crystal & space group & functional & remark & result & experimental value \\
\hline
Eu1 Os4 Sb12 & Im3̄ & revPBE & - & spin moment of Eu 6.82 μB; spin moment of Os 0.08 μB & - \\
RbClO₃ (rubidium chlorate) & R3m & AM05 & it relaxed far from the starting structure & volume 19.9 Å³/atom & volume 17.51 Å³/atom (diffraction) \\
claudetite (arsenious oxide) & P2₁/c & r2SCAN+rVV10 & - & volume 15.3 Å³/atom & volume 16.25 Å³/atom (100 K, diffraction) \\
Au1 Cd1 Cs1 S2 & Cmme & revPBE+D3 & - & volume 27.8 Å³/atom & volume 27.93 Å³/atom (diffraction) \\
antifluorite Li2Se & Fm-3m & rev-vdW-DF2 & - & volume 17.8 Å³/atom & volume 18.05 Å³/atom (diffraction) \\
P1 Rb1 Se6 & Pca2₁ & rVV10 & - & volume 29.3 Å³/atom & volume 28.92 Å³/atom (293 K, diffraction) \\
brown phase BaNd₂CuO₅ & - & r2SCAN+D3 & 4f moments left out & net magnetic moment 0.11 μB/atom & - \\
Fe2 O4 Yb1 & R3̄m & DFT-PBE & - & volume 12.5 Å³/atom & volume 12.33 Å³/atom (diffraction) \\